Simulation summary

PBEsol gives the (010) surface of monoclinic ScIn2AlN4 [No. 8] (slab thickness = 5.1 Å) an IP of 4.90 eV.
PBEsol gives a (001)-oriented film of potassium iodide (thickness ~11 Å, Rb replacing the outermost K atoms) an IP of 5.53 eV.
HSE06@PBE gives the (10-10) surface of hexagonal Cd3Se2Te [No. 186] (slab thickness = 7.6 Å) an IP of 5.81 eV.
HSE06 predicts that the (100) surface of tetragonal GaAl4P5 [No. 119] (slab thickness = 5.8 Å) has an IP of 6.03 eV.
LDA predicts that a free-standing 2D crystal of monoclinic In2TeSe [No. 12] (1 ML) has an IP of 5.32 eV.
LDA gives a (010) film of HfZrO4 (about 10 Å thick (on the ordered crystal's own axes), with S for the outermost O) an IP of 7.17 eV.
r2SCAN predicts that the (11-20) surface of trigonal InAlP2 [No. 156] (slab thickness = 18.0 Å) has an IP of 5.45 eV.
PBEsol predicts that the (110) surface of beta-carborundum (20.1 Å layer with hydrogen surface passivation) has an IP of 5.03 eV.
Experimentally, ZrS2 (P-3m1) has an ionisation energy of 6.9 eV (single crystal, (001) face, photoemission threshold). PBE predicts that the (010) surface of monoclinic zirconium disulphide [No. 14] (slab thickness = 6.3 Å) has an IP of 4.38 eV.
PBE gives a free-standing 2D crystal of Ga3Se2S an IP of 5.94 eV.
PBEsol predicts that a sheet of Al4Te2SeS (remark: doubtful) has an IP of 5.03 eV.
PBE gives the (11-20) surface of rhombohedral Mg2Sn2As3 [No. 160] (slab thickness = 8.1 Å) an IP of 4.46 eV.